Calculated properties

SrRu₂Te₅ [Pmn2₁, orthorhombic] by DFT-r2SCAN → net spin moment 0.00 Bohr magnetons per atom
ZrAs2Se5 [C2/m] by r²SCAN+rVV10 → atomic volume 25.1 Å3/atom
V₂MoO₈ [P1̄, triclinic] by r²SCAN+rVV10 → enthalpy of formation -2.32 eV per atom
La₃V₄O₁₂ [Pm, monoclinic] by DFT-r2SCAN → net spin moment 0.00 Bohr magnetons per atom
Na4SnO4 [P-421c] by DFT-HSE06 → theoretical Eg (direct) 3.70 eV, theoretical Eg^SOC 3.69 eV
Co₂F₇ [C2/c, monoclinic] by r²SCAN+U (remark: the magnetic order is undecided) → net spin moment 0.11 Bohr magnetons per atom
CrP [Pnma, orthorhombic] by DFT-r2SCAN → largest local moment 2.32 Bohr magnetons, spontaneous magnetization 0.00 T, magnitude of the spin polarization at the Fermi level 0.00 %, energy of the lowest non-ferromagnetic order relative to the ferromagnetic state -70 meV per magnetic atom
MoAu₅P₄ [P1̄, triclinic] by r²SCAN+rVV10 → enthalpy of formation -0.16 eV per atom
TiCrSi₂ [Cmce, orthorhombic] by DFT-r2SCAN → atomic volume 13.5 Å3/atom
V₂O₅ [Cc, monoclinic] by DFT-r2SCAN → atomic volume 13.4 Å3/atom; vs observed: V2O5 (Pmmn): volume 12.65 Å³/atom (diffraction)
Ir2Sb3O6 [P21/c], no spin by r²SCAN+rVV10 → atomic volume 13.3 Å3/atom
InSn₂I₅ [I4/mcm, tetragonal] by HSEsol → theoretical band-gap energy 1.74 eV